DFT results

## Y<sub>3</sub>Cu<sub>2</sub>Au (space group P4/mmm)
r²SCAN results
remark: metallic, and in good metals electrons carry most of the heat
electronic thermal conductivity κ<sub>e</sub> at room temperature estimated using the Wiedemann-Franz law: 29 W/(m K)
Pugh's ductility index (B/G): 2.24
speed of longitudinal sound waves: 4.12 km s⁻¹
shear sound velocity: 2.18 km s⁻¹
average elastic wave velocity v<sub>m</sub>: 2.44 km s⁻¹
Debye characteristic temperature: 260 K
minimum lattice thermal conductivity: 0.61 W/(m K)

## ZrNi<sub>4</sub>Zn (space group F-43m)
r²SCAN results
remark: metallic, and in good metals electrons carry most of the heat
electronic thermal conductivity κ<sub>e</sub> at room temperature estimated using the Wiedemann-Franz law: 22 W/(m K)
Pugh's ductility index (B/G): 2.42
speed of longitudinal sound waves: 5.82 km s⁻¹
shear sound velocity: 3.01 km s⁻¹
average elastic wave velocity v<sub>m</sub>: 3.36 km s⁻¹
Debye characteristic temperature: 431 K
minimum lattice thermal conductivity: 1.2 W/(m K)

## Pd5SnGe (space group P4/mmm)
r²SCAN results
remark: metallic, and in good metals electrons carry most of the heat
electronic thermal conductivity κ<sub>e</sub> at room temperature estimated using the Wiedemann-Franz law: 60 W/(m K)
Pugh's ductility index (B/G): 2.67
speed of longitudinal sound waves: 4.81 km s⁻¹
shear sound velocity: 2.40 km s⁻¹
average elastic wave velocity v<sub>m</sub>: 2.69 km s⁻¹
Debye characteristic temperature: 318 K
minimum lattice thermal conductivity: 0.84 W/(m K)

## MnCoAl2 (space group P4/mmm)
r²SCAN results
remark: metallic, and in good metals electrons carry most of the heat
κ<sub>e</sub> at room temperature (Wiedemann–Franz, PBEsol): 74 W/(m K)
Pugh's ductility index (B/G): 1.18
speed of longitudinal sound waves: 6.70 km s⁻¹
shear sound velocity: 4.22 km s⁻¹
average elastic wave velocity v<sub>m</sub>: 4.65 km s⁻¹
Debye characteristic temperature: 598 K
minimum lattice thermal conductivity: 1.6 W/(m K)

## HfNb<sub>15</sub> (space group Pm-3m)
r²SCAN results
remark: metallic, and in good metals electrons carry most of the heat
electronic thermal conductivity κ<sub>e</sub> at room temperature estimated using the Wiedemann-Franz law: 21 W/(m K)
Pugh's ductility index (B/G): 7.26
speed of longitudinal sound waves: 4.72 km s⁻¹
shear sound velocity: 1.61 km s⁻¹
average elastic wave velocity v<sub>m</sub>: 1.83 km s⁻¹
Debye characteristic temperature: 207 K
minimum lattice thermal conductivity: 0.64 W/(m K)

## Hf<sub>2</sub>AlN MAX phase
r²SCAN results
remark: metallic, and in good metals electrons carry most of the heat
electronic thermal conductivity κ<sub>e</sub> at room temperature estimated using the Wiedemann-Franz law: 40 W/(m K)
Pugh's ductility index (B/G): 1.39
speed of longitudinal sound waves: 5.55 km s⁻¹
shear sound velocity: 3.37 km s⁻¹
average elastic wave velocity v<sub>m</sub>: 3.72 km s⁻¹
Debye characteristic temperature: 443 K
minimum lattice thermal conductivity: 1.1 W/(m K)

## Be (space group P63/mmc)
r²SCAN results
remark: metallic, and in good metals electrons carry most of the heat
electronic thermal conductivity κ<sub>e</sub> at room temperature estimated using the Wiedemann-Franz law: 220 W/(m K)
Pugh's ductility index (B/G): 0.75
speed of longitudinal sound waves: 13.6 km s⁻¹
shear sound velocity: 9.41 km s⁻¹
average elastic wave velocity v<sub>m</sub>: 10.2 km s⁻¹
Debye characteristic temperature: 1529 K
minimum lattice thermal conductivity: 4.5 W/(m K)
measured: longitudinal speed of sound = 12890 m/s (293 K), transverse speed of sound = 8.88 km/s (isotropic), mean speed of sound = 9.665 km/s (Debye average of CRC Handbook measured speeds), Debye temperature = 980 K (average value)

## Ca<sub>2</sub>MgPt<sub>2</sub> (space group Immm)
r²SCAN results
remark: metallic, and in good metals electrons carry most of the heat
electronic thermal conductivity κ<sub>e</sub> at room temperature estimated using the Wiedemann-Franz law: 78 W/(m K)
Pugh's ductility index (B/G): 2.25
speed of longitudinal sound waves: 4.00 km s⁻¹
shear sound velocity: 2.11 km s⁻¹
average elastic wave velocity v<sub>m</sub>: 2.36 km s⁻¹
Debye characteristic temperature: 251 K
minimum lattice thermal conductivity: 0.58 W/(m K)

## Ta<sub>2</sub>RhAl<sub>3</sub> (space group P6<sub>3</sub>/mmc)
r²SCAN results
remark: metallic, and in good metals electrons carry most of the heat
electronic thermal conductivity κ<sub>e</sub> at room temperature estimated using the Wiedemann-Franz law: 18 W/(m K)
Pugh's ductility index (B/G): 1.65
speed of longitudinal sound waves: 5.90 km s⁻¹
shear sound velocity: 3.41 km s⁻¹
average elastic wave velocity v<sub>m</sub>: 3.79 km s⁻¹
Debye characteristic temperature: 455 K
minimum lattice thermal conductivity: 1.2 W/(m K)

## Tb<sub>3</sub>Cu<sub>4</sub>Si<sub>4</sub> (space group Immm)
r²SCAN results
remark: metallic, and in good metals electrons carry most of the heat
electronic thermal conductivity κ<sub>e</sub> at room temperature estimated using the Wiedemann-Franz law: 35 W/(m K)
Pugh's ductility index (B/G): 1.41
speed of longitudinal sound waves: 5.43 km s⁻¹
shear sound velocity: 3.28 km s⁻¹
average elastic wave velocity v<sub>m</sub>: 3.62 km s⁻¹
Debye characteristic temperature: 421 K
minimum lattice thermal conductivity: 1.0 W/(m K)

## Hf<sub>4</sub>InSnC<sub>2</sub> (space group P-6m2)
r²SCAN results
remark: metallic, and in good metals electrons carry most of the heat
electronic thermal conductivity κ<sub>e</sub> at room temperature estimated using the Wiedemann-Franz law: 39 W/(m K)
Pugh's ductility index (B/G): 1.44
speed of longitudinal sound waves: 4.89 km s⁻¹
shear sound velocity: 2.94 km s⁻¹
average elastic wave velocity v<sub>m</sub>: 3.25 km s⁻¹
Debye characteristic temperature: 373 K
minimum lattice thermal conductivity: 0.89 W/(m K)

## EuPdTl2 (space group Cmcm)
r²SCAN results
remark: metallic, and in good metals electrons carry most of the heat
κ<sub>e</sub> at room temperature (Wiedemann–Franz, PBEsol): 28 W/(m K)
Pugh's ductility index (B/G): 4.18
speed of longitudinal sound waves: 2.54 km s⁻¹
shear sound velocity: 1.08 km s⁻¹
average elastic wave velocity v<sub>m</sub>: 1.22 km s⁻¹
Debye characteristic temperature: 125 K
minimum lattice thermal conductivity: 0.31 W/(m K)

## niobium indium carbide MAX phase (space group P6<sub>3</sub>/mmc)
r²SCAN results
remark: metallic, and in good metals electrons carry most of the heat
electronic thermal conductivity κ<sub>e</sub> at room temperature estimated using the Wiedemann-Franz law: 31 W/(m K)
Pugh's ductility index (B/G): 1.63
speed of longitudinal sound waves: 6.13 km s⁻¹
shear sound velocity: 3.56 km s⁻¹
average elastic wave velocity v<sub>m</sub>: 3.95 km s⁻¹
Debye characteristic temperature: 469 K
minimum lattice thermal conductivity: 1.2 W/(m K)

## Pd4CuAu (space group P4/mmm)
r²SCAN results
remark: metallic, and in good metals electrons carry most of the heat
electronic thermal conductivity κ<sub>e</sub> at room temperature estimated using the Wiedemann-Franz law: 93 W/(m K)
Pugh's ductility index (B/G): 3.85
speed of longitudinal sound waves: 4.30 km s⁻¹
shear sound velocity: 1.89 km s⁻¹
average elastic wave velocity v<sub>m</sub>: 2.13 km s⁻¹
Debye characteristic temperature: 259 K
minimum lattice thermal conductivity: 0.75 W/(m K)

## Sc<sub>2</sub>HfIr<sub>2</sub> (space group P-3m1)
r²SCAN results
remark: metallic, and in good metals electrons carry most of the heat
electronic thermal conductivity κ<sub>e</sub> at room temperature estimated using the Wiedemann-Franz law: 46 W/(m K)
Pugh's ductility index (B/G): 2.55
speed of longitudinal sound waves: 4.46 km s⁻¹
shear sound velocity: 2.26 km s⁻¹
average elastic wave velocity v<sub>m</sub>: 2.53 km s⁻¹
Debye characteristic temperature: 279 K
minimum lattice thermal conductivity: 0.68 W/(m K)

## Ti<sub>2</sub>Mo<sub>2</sub>Ru (space group I4/mmm)
r²SCAN results
remark: metallic, and in good metals electrons carry most of the heat
electronic thermal conductivity κ<sub>e</sub> at room temperature estimated using the Wiedemann-Franz law: 100 W/(m K)
Pugh's ductility index (B/G): 1.99
speed of longitudinal sound waves: 6.51 km s⁻¹
shear sound velocity: 3.57 km s⁻¹
average elastic wave velocity v<sub>m</sub>: 3.98 km s⁻¹
Debye characteristic temperature: 478 K
minimum lattice thermal conductivity: 1.2 W/(m K)